First-principles data

Cu2Ni5Ti [I4/mmm] (biaxial ε_∥ = +1.6%, (001) plane) was studied in r2SCAN, where its theoretical energy gap equals 0.00 eV.
Within r²SCAN0, vacancy-ordered double perovskite rubidium hexachlorotellurate is found to have a theoretical energy gap of 4.23 eV. In experiments on it, the optical gap is 2.38 eV (300 K, diffuse reflectance).
PtFe2Ni5 [Cmmm] was studied in PBEsol, where its theoretical energy gap equals 0.00 eV.
Within LDA, Hg5MgSe6 [R3] is found to have a theoretical energy gap of 0.00 eV.
Within r2SCAN, HfN8O4Ti7 [Imm2] (with the lattice vectors of HfZr7N8O4) is found to have a theoretical energy gap of 1.18 eV.
Within optB88-vdW, CdLaPS [R-3m] (+5.4% shear, axes [0001] and [1-100]) is found to have a theoretical energy gap of 0.54 eV.
CuPd2Sn [P4/mmm] was studied in rMS-RPBEl, where its theoretical energy gap equals 0.00 eV.
Within PBEsol, Al2CCr4Si [P-6m2] is found to have a theoretical energy gap of 0.00 eV.
C16H6Cl2N4 [P21/c] (P = 1.5 GPa) was studied in DSH, where its theoretical energy gap equals 2.99 eV.
ZrSi2 [Cmcm] was studied in HSE06, where its theoretical energy gap equals 0.00 eV. In experiments on it, the band gap is 0 eV (metallic, no gap).
tantalum nitride (TaN) [P-62m] was studied in TPSS, where its theoretical energy gap equals 0.00 eV. Measurements on TaN (P-62m) find a band gap of 0 eV (ε, hexagonal, a metal, no gap).
CuBiW2O8 [P1] (at 10 GPa) was studied in HSE06, where its theoretical energy gap equals 1.02 eV. Experimentally, CuBiW2O8 (P1) at ambient pressure has a band gap of 1.97 eV (powder, band-edge photoluminescence).
Within HSE06, spinel CuRh2Se4 is found to have a theoretical energy gap of 0.00 eV. Experiment gives it a band gap of 0 eV (a metal, no gap).
Within LDA, SeSn2Te [Cm] (+1% axial strain in the [100] direction) is found to have a theoretical energy gap of 0.29 eV.
MnAu8Cu2 [C2/m] (-1.5% biaxial strain in the (100) plane) was studied in HSE06, where its theoretical energy gap equals 0.00 eV.
B6CaO12Pb2 [R-3] was studied in HSE06, where its theoretical energy gap equals 5.65 eV.
Within HSE06+D3(BJ), Al4CI6O [R3m] is found to have a theoretical energy gap of 2.26 eV.
MoRu2Si3Zr3 [Amm2] (-1.5% strain along the [001] axis, no transverse cell relaxation) was studied in PBEsol, where its theoretical energy gap equals 0.00 eV.
Br3CdLi [C2/m] was studied in optB88-vdW, where its theoretical energy gap equals 2.56 eV.
Within LDA (VWN), CdHgS2 [P21/m] is found to have a theoretical energy gap of 0.49 eV.
Ir4Mg3V [R-3m] was studied in LDA, where its theoretical energy gap equals 0.00 eV.
NbCo2NiSi5 [P3m1] (+1.5% uniaxial strain along [1-100], other dimensions held) was studied in MS1, where its theoretical energy gap equals 0.00 eV.
Within r2SCAN, Mo2S4V [C2/m] (+1.2% axial strain in the [001] direction) is found to have a theoretical energy gap of 0.00 eV.
CuMnO3SeSr2 [P4/nmm] was studied in HSE03, where its theoretical energy gap equals 0.00 eV.
Within PBEsol, Y3TiAl2O9 [P-3m1] is found to have a theoretical energy gap of 0.00 eV.
As2MnO6 [P-31m] (up-up-down spin configuration) was studied in PBE0, where its theoretical energy gap equals 3.84 eV.
Within HSE06, Be8HfTa3 [Fmmm] is found to have a theoretical energy gap of 0.00 eV.
Within LDA, ScNi [Pm-3m] is found to have a theoretical energy gap of 0.00 eV.
xenon (Xe) [Fm-3m] was studied in B3LYP, where its theoretical energy gap equals 7.62 eV. When Xe (solid) is measured, the band gap is 9.3 eV (at normal density).
Within M06-SX, wolframite-type NiMoO4 [P2/c] is found to have a theoretical energy gap of 3.82 eV. Measurements on it find a band gap of 1.7 eV (polycrystal, 295 K, optical reflectance edge).
AgAlMg2Te4 [I-42m] was studied in HSE06, where its theoretical energy gap equals 2.63 eV.
GeMoSi2Ti4 [Imm2] was studied in HISS, where its theoretical energy gap equals 0.00 eV.